With DFT-PBEsol, we obtain for LaCoAl<sub>4</sub>Ge<sub>2</sub> in R-3m, #166 (remark: without LO-TO splitting) a highest-frequency Γ mode without LO–TO splitting of 337 cm^-1.
Calculations on Ti<sub>6</sub>Si<sub>2</sub>P in P-62m, #189 with DFT-PBEsol (remark: without LO-TO splitting) yield a highest-frequency Γ mode without LO–TO splitting of 464 cm^-1.
Calculations on PdSnS<sub>2</sub> in R-3m, #166 with DFT-PBEsol (remark: without LO-TO splitting) yield a highest-frequency Γ mode without LO–TO splitting of 227 cm^-1.
Calculations on monoclinic RbAsS2 in No. 9 (+2% (010) biaxial strain, out-of-plane dimension fixed) with DFT-PBEsol (remark: without LO-TO splitting) yield a highest-frequency Γ mode without LO–TO splitting of 424 cm^-1.
With r2SCAN+D3(BJ), we obtain for TaS2 in R-3m (-1.6% biaxial strain in the (0001) plane) (remark: without LO-TO splitting) a highest-frequency Γ mode without LO–TO splitting of 389 cm^-1. Measurements on unstrained TaS2 (2H, P63/mmc) find a highest zone-centre phonon of 404 cm⁻¹ (single crystal, 300 K, Raman spectroscopy).
With DFT-PBEsol, we obtain for BaAgC<sub>2</sub> in P4/mmm, #123 (remark: without LO-TO splitting) a highest-frequency Γ mode without LO–TO splitting of 599 cm^-1.
With DFT-PBEsol, we obtain for TiPtAl<sub>2</sub> in P4/mmm, #123 (remark: without LO-TO splitting) a highest-frequency Γ mode without LO–TO splitting of 386 cm^-1.
Calculations on La<sub>2</sub>AuAl<sub>7</sub> in P4mm, #99 with DFT-PBEsol (remark: without LO-TO splitting) yield a highest-frequency Γ mode without LO–TO splitting of 397 cm^-1.
Calculations on Sr<sub>2</sub>MnSnO<sub>6</sub> in I4/m, #87 (+2.4% biaxial strain in the (001) plane) with DFT-PBEsol (remark: without LO-TO splitting) yield a highest-frequency Γ mode without LO–TO splitting of 744 cm^-1.
With DFT-r2SCAN, we obtain for CaWO<sub>4</sub> in I4<sub>1</sub>/a, #88 (-3% uniaxial strain along [001]) (remark: without LO-TO splitting) a highest-frequency Γ mode without LO–TO splitting of 927 cm^-1. As measured, unstrained CaWO4 (scheelite, I41/a) has a highest zone-centre phonon of 912 cm⁻¹ (single crystal, Raman, Ag mode).
With HSE03, we obtain for Sc<sub>2</sub>CuIn in P4/mmm, #123 (at 1 GPa) (remark: doubtful; without LO-TO splitting) a highest-frequency Γ mode without LO–TO splitting of 227 cm^-1.
With MACE-MPA-0 (machine-learned potential), we obtain for SrPbTi<sub>2</sub>SnO<sub>8</sub> in Cm, #8 (remark: without LO-TO splitting) a highest-frequency Γ mode without LO–TO splitting of 629 cm^-1.
With DFT-PBEsol, we obtain for Sn<sub>5</sub>ZnS<sub>3</sub>Se<sub>3</sub> in R3, #146 (remark: without LO-TO splitting) a highest-frequency Γ mode without LO–TO splitting of 213 cm^-1.
With PET-OMat-S (machine-learned potential), we obtain for CuCd<sub>2</sub>AlSe<sub>4</sub> in I-42m, #121 (remark: without LO-TO splitting) a highest-frequency Γ mode without LO–TO splitting of 326 cm^-1.
Calculations on K<sub>2</sub>ThCu<sub>2</sub>S<sub>4</sub> in C2/m, #12 with DFT-HSE06 (remark: without LO-TO splitting) yield a highest-frequency Γ mode without LO–TO splitting of 308 cm^-1.
With MACE-MPA-0 (machine-learned potential), we obtain for Fe<sub>6</sub>GaGe in P4/mmm, #123 (remark: without LO-TO splitting) a highest-frequency Γ mode without LO–TO splitting of 243 cm^-1.